{"formula": "RuNi2Ga", "sg": "Fm-3m", "xc": "PET-OMat-S (machine-learned potential)", "lowest optical phonon at the zone centre (negative if imaginary) [cm⁻¹]": 137.5}
{"formula": "HgCd2S2Se", "sg": "P3m1", "case": "+1.5% shear, axes [0001] and [11-20]", "xc": "DFT-PBEsol", "mean distance to the nearest neighbour [Å]": 2.552, "shortest distance from S to its first shell of neighbours [Å]": 2.534, "longest distance from S to its first shell of neighbours [Å]": 2.547}
{"formula": "NiHI", "sg": "P63/mmc", "xc": "DFT-r2SCAN", "remark": "doubtful", "density of states within about 0.2 eV of the Fermi level [states/eV per atom]": 0.447}
{"formula": "SrCaFeBiO6", "sg": "F-43m", "case": "using the BaCaFeBiO6 cell parameters", "xc": "DFT-PBE", "remark": "doubtful", "density of states within about 0.2 eV of the Fermi level [states/eV per atom]": 0.217, "spin polarisation near the Fermi level [%]": -78.47}
{"formula": "In2AsN", "sg": "P-4m2", "xc": "r²SCAN+rVV10", "calculated band gap [eV]": 0.00}
{"formula": "In3BN4", "sg": "Pm", "xc": "PBE0", "calculated band gap [eV]": 1.79}
{"formula": "B2AlP2As", "sg": "P3m1", "xc": "revPBE", "calculated smallest direct gap [eV]": 1.587}
{"formula": "Nb2TiVSe8", "sg": "C2/m", "case": "-0.75% isotropic strain within the (001) plane", "xc": "MACE-MPA-0 (machine-learned potential)", "volume [Å³ per atom]": 21.2}
{"formula": "Ga3Sb2As", "sg": "P3m1", "xc": "DFT-PBEsol", "lattice constant a [Å]": 4.228, "lattice constant c [Å]": 10.35, "density [g/cm³]": 5.466, "mean distance to the nearest neighbour [Å]": 2.553, "shortest distance from As to its first shell of neighbours [Å]": 2.467, "longest distance from As to its first shell of neighbours [Å]": 2.550}
{"formula": "CoTi2", "sg": "Fm-3m", "xc": "DFT-PBEsol", "volume [Å³ per atom]": 15.6, "lab value": "CoTi2 (Fd-3m): volume 12.70 Å³/atom (diffraction)"}
{"formula": "CdZn4S4Te", "sg": "R3m", "case": "-1% isotropic strain within the (0001) plane", "xc": "PET-OMAD-S (machine-learned potential)", "volume [Å³ per atom]": 21.7}
{"formula": "Cs2Au2I3Cl3", "sg": "Fmm2", "case": "+1.2% [001] uniaxial strain", "xc": "PET-OMAD-S+D3(BJ) (machine-learned potential)", "volume [Å³ per atom]": 32.4}
{"formula": "NaFeO2", "sg": "C2/m", "case": "-1% biaxial strain in the (100) plane", "xc": "LDA+U", "magnetic moment [μB per atom]": 0.00, "lab value": "unstrained NaFeO2 (R-3m): saturation moment per atom 1.25 μB (in a saturating field, pulsed-field magnetization to 25 T)"}
{"formula": "Cd4Te3Se", "sg": "P-43m", "case": "+1.5% isotropic strain within the (111) plane", "xc": "PBE+D3(BJ)", "lowest optical phonon at the zone centre (negative if imaginary) [cm⁻¹]": 32.68}
{"formula": "CsTlIBr", "sg": "P4/mmm", "xc": "DFT-HSE06", "calculated band gap [eV]": 3.42}
{"formula": "Zr2FeCu3", "sg": "R-3m", "xc": "EAM (force field)", "remark": "without LO-TO splitting", "highest zone-center phonon [cm⁻¹]": 361}